First-principles data

Compound & Space group & System & Functional & Result & experiment \\
\hline
Ge$_2$NiSi$_2$Zr & No. 22 & - & DFT (PBE) & ρ$_{calc}$ 6.126 g cm⁻³; mean nearest-neighbor separation 2.687 Å; cell parameter a 5.056 Å; length of lattice vector b 8.206 Å; unit-cell parameter c 9.183 Å; average distance from the Zr site to its 10 nearest neighbors 2.778 Å & - \\
NbSSe & No. 187 & 35% unlike-species pairs, P$\bar{6}$m2 ordering & PBE+D3(BJ) & ρ$_{calc}$ 5.868 g cm⁻³; mean nearest-neighbor separation 2.516 Å; cell parameter a 3.358 Å; unit-cell parameter c 23.64 Å & - \\
Li$_2$NbO$_6$Sb & No. 148 & - & DFT (PBE) & ρ$_{calc}$ 4.987 g cm⁻³; mean nearest-neighbor separation 1.986 Å; cell parameter a 5.197 Å; unit-cell parameter c 13.86 Å; average distance from the Sb site to its 6 nearest neighbors 2.006 Å & - \\
HfSi & Cmmm & - & DFT-LDA & ρ$_{calc}$ 10.31 g cm⁻³; mean nearest-neighbor separation 2.697 Å; cell parameter a 3.815 Å; length of lattice vector b 4.573 Å; unit-cell parameter c 3.813 Å; average distance from the Hf site to its 12 nearest neighbors 2.884 Å & HfSi (FeB type, Pnma): density 10.27 g/cm³ \\
WZrSeTe3 & P3m1 & - & rev-vdW-DF2 & ρ$_{calc}$ 7.690 g cm⁻³; mean nearest-neighbor separation 2.754 Å; cell parameter a 3.657 Å; unit-cell parameter c 13.74 Å; average distance from the Zr site to its 6 nearest neighbors 2.789 Å & - \\
AlAs$_2$Ga$_2$Sb & No. 6 & - & r2SCAN meta-GGA & ρ$_{calc}$ 4.894 g cm⁻³; mean nearest-neighbor separation 2.485 Å; cell parameter a 7.143 Å; length of lattice vector b 4.127 Å; unit-cell parameter c 10.08 Å; conventional unit cell angle β 90.05 degrees & - \\
Cd5Be3Te8 & Cm & - & DFT (PBE) & ρ$_{calc}$ 5.463 g cm⁻³; mean nearest-neighbor separation 2.613 Å; cell parameter a 29.02 Å; length of lattice vector b 4.386 Å; unit-cell parameter c 7.730 Å; conventional unit cell angle β 95.93 degrees & - \\
CoMn$_4$Ni$_5$ & No. 123 & - & DFT (PBE) & ρ$_{calc}$ 7.802 g cm⁻³; mean nearest-neighbor separation 2.506 Å; cell parameter a 2.830 Å; unit-cell parameter c 15.21 Å; average distance from the Co site to its 12 nearest neighbors 2.582 Å & - \\
MgSnO3 & C2/m & - & DFT (PBEsol) & ρ$_{calc}$ 5.149 g cm⁻³; mean nearest-neighbor separation 1.964 Å; cell parameter a 12.69 Å; length of lattice vector b 3.227 Å; unit-cell parameter c 6.244 Å; conventional unit cell angle β 105.5 degrees & - \\
HgPbTe$_2$ & No. 156 & - & DFT (PBE) & ρ$_{calc}$ 6.523 g cm⁻³; mean nearest-neighbor separation 2.946 Å; cell parameter a 4.686 Å; unit-cell parameter c 8.873 Å; average distance from the Hg site to its 4 nearest neighbors 2.884 Å & - \\
defect stannite ZnIn2Se4 & I-42m & - & DFT (PBE) & ρ$_{calc}$ 5.119 g cm⁻³; mean nearest-neighbor separation 2.536 Å; cell parameter a 5.859 Å; unit-cell parameter c 11.54 Å; average distance from the Zn site to its 4 nearest neighbors 2.498 Å & a = 5.71, c = 11.449 Å (defect zincblende, MgIn2Te4 type); ZnIn2Se4 (defect chalcopyrite, I-4): density 5.44 g/cm³ \\
Hf$_2$NbO$_6$ & No. 164 & - & DFT (PBE) & ρ$_{calc}$ 9.379 g cm⁻³; mean nearest-neighbor separation 2.181 Å; cell parameter a 3.562 Å; unit-cell parameter c 8.796 Å; average distance from the Nb site to its 8 nearest neighbors 2.177 Å & - \\
STeZn$_2$ & No. 156 & - & DFT-LDA & ρ$_{calc}$ 5.298 g cm⁻³; mean nearest-neighbor separation 2.378 Å; cell parameter a 3.996 Å; unit-cell parameter c 6.583 Å; average distance from the Zn site to its 4 nearest neighbors 2.460 Å & - \\
L12 Rh$_3$Zr & No. 221 & - & DFT (PBEsol) & ρ$_{calc}$ 11.15 g cm⁻³; mean nearest-neighbor separation 2.761 Å; cell parameter a 3.905 Å; average distance from the Zr site to its 12 nearest neighbors 2.761 Å & a = 3.92 Å (diffraction) \\
Se$_6$SnTiZr & No. 8 & - & PBE+D3(BJ) & ρ$_{calc}$ 5.684 g cm⁻³; mean nearest-neighbor separation 2.612 Å; cell parameter a 19.51 Å; length of lattice vector b 3.699 Å; unit-cell parameter c 5.925 Å; conventional unit cell angle β 90.65 degrees & - \\
LiBiF6 & R-3 & - & DFT (PBEsol) & ρ$_{calc}$ 5.021 g cm⁻³; mean nearest-neighbor separation 2.020 Å; unit-cell parameter c 14.05 Å; average distance from the Bi site to its 6 nearest neighbors 2.020 Å & a = 5.181, c = 13.99 Å (diffraction) \\
Si & No. 194 & - & DFT (PBEsol) & ρ$_{calc}$ 3.320 g cm⁻³; mean nearest-neighbor separation 2.688 Å; cell parameter a 2.688 Å; unit-cell parameter c 8.979 Å; average distance from the Si site to its 12 nearest neighbors 2.709 Å & Si (phase not stated): density 2.33 g/cm³ (77 K) \\
GeSe$_4$Sn & No. 5 & - & PBE+D3(BJ) & ρ$_{calc}$ 5.901 g cm⁻³; mean nearest-neighbor separation 2.629 Å; cell parameter a 12.94 Å; length of lattice vector b 7.470 Å; unit-cell parameter c 13.46 Å; conventional unit cell angle β 118.7 degrees & - \\
rock-salt HV & No. 225 & - & r2SCAN meta-GGA & ρ$_{calc}$ 5.701 g cm⁻³; mean nearest-neighbor separation 1.963 Å; cell parameter a 3.926 Å; average distance from the H site to its 6 nearest neighbors 1.963 Å & HV (phase not stated): density 5.4 g/cm³ \\
InB5N5P & Cm & - & PBE+D3(BJ) & ρ$_{calc}$ 2.986 g cm⁻³; mean nearest-neighbor separation 1.549 Å; cell parameter a 13.12 Å; length of lattice vector b 2.528 Å; conventional unit cell angle β 116.7 degrees; mean radius of the first coordination shell around the indium site 2.148 Å & - \\
GeSn & No. 186 & - & DFT (PBE) & ρ$_{calc}$ 5.302 g cm⁻³; mean nearest-neighbor separation 2.686 Å; cell parameter a 4.383 Å; unit-cell parameter c 7.204 Å; average distance from the Sn site to its 4 nearest neighbors 2.690 Å & - \\
WMoSb2Cl2 & P-6m2 & - & rVV10 & ρ$_{calc}$ 7.468 g cm⁻³; mean nearest-neighbor separation 2.716 Å; cell parameter a 3.224 Å; unit-cell parameter c 14.68 Å; average distance from the Sb site to its 3 nearest neighbors 2.859 Å & - \\
AgSn & No. 194 & - & r2SCAN meta-GGA & ρ$_{calc}$ 8.120 g cm⁻³; mean nearest-neighbor separation 2.837 Å; cell parameter a 4.382 Å; unit-cell parameter c 5.574 Å; minimum distance from Sn to any other atom 2.888 Å & - \\
Co$_2$Fe$_3$Mn & No. 164 & - & DFT (PBE) & ρ$_{calc}$ 8.156 g cm⁻³; mean nearest-neighbor separation 2.462 Å; cell parameter a 4.029 Å; unit-cell parameter c 4.930 Å; average distance from the Mn site to its 8 nearest neighbors 2.465 Å & - \\